{"formula": "HgMgGe2As3P", "sg": "P1", "xc": "r2SCAN meta-GGA", "remark": "without LO-TO splitting", "top zone-centre optical mode [cm-1]": 363}
{"formula": "ZnPtCoZr", "sg": "F-43m", "xc": "MACE-MPA-0 (machine-learned potential)", "average volume per atom [Å³/atom]": 15.4}
{"formula": "Co4Ca2B4ON", "sg": "Cmmm", "case": "[100] axis strained uniaxially by -2.4%", "xc": "r²SCAN+rVV10", "average DOS within approximately ±0.4 eV of the Fermi level [states/eV per atom]": 0.475, "energy relative to the unstrained structure [meV atom⁻¹]": 6.467, "uniaxial stress σ (positive in tension) [GPa]": -8.841}
{"formula": "SnCuPdZr", "sg": "F-43m", "xc": "RPA@r²SCAN", "heat of formation [eV per atom]": -0.57}
{"formula": "Zn2Ge3O8", "sg": "C2/m", "xc": "DFT (PBEsol)", "remark": "doubtful", "harmonic mean of the directional hole effective masses [m_0]": 1.587}
{"formula": "Ba3NiO4", "sg": "R-3c", "case": "-1.2% uniaxial strain along [11-20]", "xc": "HSEsol", "net magnetic moment μ [μB per atom]": 0.25}
{"formula": "SnCdCu2Te2S2", "sg": "Fmm2", "xc": "r²SCAN+D3(BJ)", "average volume per atom [Å³/atom]": 25.0}
{"formula": "NiLa3O", "sg": "Pm-3m", "xc": "SevenNet-l3i5 (machine-learned potential)", "remark": "without LO-TO splitting", "top zone-centre optical mode [cm-1]": 266}
{"formula": "InP", "case": "shear strain of +3.6% between the [110] and [001] directions", "xc": "DFT (PBEsol)", "frequency of the lowest Γ-point optical mode (negative values denote imaginary frequencies) [cm-1]": 292.8}
{"formula": "AgZnTi4Zr6", "sg": "I4/mmm", "xc": "optB86b-vdW", "average DOS within approximately ±0.4 eV of the Fermi level [states/eV per atom]": 1.213}
{"formula": "Rh5Ti", "sg": "Cmmm", "xc": "HISS", "frequency of the lowest Γ-point optical mode (negative values denote imaginary frequencies) [cm-1]": 136.0}
{"formula": "TlPbI3", "sg": "I4/mcm", "experiment": "TlPbI3 (perovskite-like): band gap 2.3 eV", "xc": "HSE06 hybrid DFT", "computed band gap E_g [eV]": 2.13}
{"formula": "Cr2NbC2", "sg": "R-3m", "xc": "DFT (PBEsol)", "average DOS within approximately ±0.2 eV of the Fermi level [states/eV per atom]": 0.907}
{"formula": "MnCo2Ge", "sg": "Fm-3m", "experiment": "saturation moment per atom 1.23 μB (Heusler)", "xc": "HSE06 hybrid DFT", "net magnetic moment μ [μB per atom]": 1.38}
{"formula": "HgBaAsH", "sg": "P4/nmm", "xc": "HSE03", "remark": "doubtful: it relaxed to a cell whose proportions differ from the given one's by over 8%", "average volume per atom [Å³/atom]": 23.1}
{"formula": "Y2BaO4", "sg": "Fd-3m", "xc": "DFT-LDA", "computed band gap E_g [eV]": 3.19}
{"formula": "In2CaTe4", "sg": "I-4", "xc": "DFT (PBEsol)", "CBM effective mass [m_0]": 0.28}
{"formula": "BaNaAs", "sg": "F-43m", "xc": "PBEsol+D3(BJ)", "elastic modulus C44 [GPa]": 8.76, "Poisson's ratio (Voigt–Reuss–Hill average)": 0.331, "polycrystalline longitudinal sound velocity [km s⁻¹]": 3.417, "aggregate shear-wave velocity V_S [km s⁻¹]": 1.718, "elastic Debye temperature θ_D [K]": 180.0}
{"formula": "Zn3BeSTe3", "sg": "R3m", "xc": "MACE-MPA-0 (machine-learned potential)", "remark": "without LO-TO splitting", "top zone-centre optical mode [cm-1]": 468}
{"formula": "PdScSi", "sg": "P-6m2", "experiment": "PdScSi (orthorhombic TiNiSi type, Pnma): Debye temperature 354 K (calorimetric, heat capacity)", "xc": "HSE06 hybrid DFT", "elastic modulus C33 [GPa]": 159.9, "elastic modulus C44 [GPa]": 56.58, "Poisson's ratio (Voigt–Reuss–Hill average)": 0.288, "polycrystalline longitudinal sound velocity [km s⁻¹]": 6.009, "aggregate shear-wave velocity V_S [km s⁻¹]": 3.276, "elastic Debye temperature θ_D [K]": 427.2}
{"formula": "ZnCa3O4", "sg": "Pm", "xc": "r2SCAN meta-GGA", "average volume per atom [Å³/atom]": 15.2}
{"formula": "LiTa2", "sg": "P2_1/m", "xc": "r2SCAN meta-GGA", "remark": "without LO-TO splitting", "top zone-centre optical mode [cm-1]": 385}
{"formula": "Sr4PBiO", "sg": "I4mm", "xc": "DFT (PBEsol)", "remark": "doubtful", "mean high-frequency relative permittivity": 8.648, "directionally averaged lattice thermal conductivity κ_L at 300 K [W/m·K]": 1.217, "300 K lattice thermal conductivity (LTC) transverse to the c axis [W/m·K]": 1.355, "lattice thermal conductivity κ_L along c at 300 K [W/m·K]": 0.940, "average lattice thermal conductivity of the isotopically pure crystal at 300 K [W/m·K]": 1.219, "n_avg (long-wavelength limit, mean over directions)": 2.941}
{"formula": "hexagonal CdSe", "case": "under biaxial strain of -1.5% in the (11-20) plane, other dimensions fixed", "xc": "PBEsol+D3(BJ)", "energy relative to the unstrained structure [meV atom⁻¹]": 5.226, "average in-plane stress (σ_xx + σ_yy)/2 (tensile > 0) [GPa]": -1.969}
{"formula": "Al2GaN3", "sg": "P-3m1", "case": "shear strain of +2.4% between the [0001] and [1-100] directions", "experiment": "Al2GaN3 (alloy, P63mc): band gap 4.87 eV (film, optical transmittance and reflectance)", "xc": "r2SCAN meta-GGA", "computed band gap E_g [eV]": 3.38}
{"formula": "CsBrF2", "sg": "R-3m", "xc": "DFT (PBEsol)", "frequency of the lowest Γ-point optical mode (negative values denote imaginary frequencies) [cm-1]": 64.71, "mean high-frequency relative permittivity": 2.758, "n_avg (long-wavelength limit, mean over directions)": 1.661, "n_e − n_o": 0.228}
{"formula": "Al3GaInN5", "sg": "R3m", "case": "(0001) plane strained biaxially by +3%", "xc": "r2SCAN meta-GGA", "lattice constant a [Å]": 3.285, "c [Å]": 39.00, "mass per unit volume [g/cc]": 4.586, "average distance from each atom to its closest neighbor [Å]": 1.925, "minimum first-shell distance around Ga [Å]": 1.960, "first-shell Ga bond distance (max.) [Å]": 2.002}
{"formula": "ZrSc2Pt3Pd3In3", "sg": "Imm2", "case": "+2% biaxial strain in the (100) plane", "xc": "MS0", "computed band gap E_g [eV]": 0.00}
{"formula": "InMo3", "sg": "Pm-3n", "xc": "r2SCAN meta-GGA", "average volume per atom [Å³/atom]": 16.6}
{"formula": "monoclinic BaPbO3", "sg": "C2/m", "case": "on the lattice of SrPbO3", "xc": "DFT (PBEsol)", "remark": "without LO-TO splitting", "top zone-centre optical mode [cm-1]": 619}
{"formula": "ZnBaSi", "sg": "P6_3/mmc", "experiment": "volume 26.90 Å³/atom (diffraction)", "xc": "PET-OMat-S (machine-learned potential)", "average volume per atom [Å³/atom]": 27.4}
{"formula": "In2AlMg", "sg": "I-4m2", "case": "under biaxial strain of +3% in the (001) plane, other dimensions fixed", "xc": "MACE-MPA-0 (machine-learned potential)", "frequency of the lowest Γ-point optical mode (negative values denote imaginary frequencies) [cm-1]": 75.49}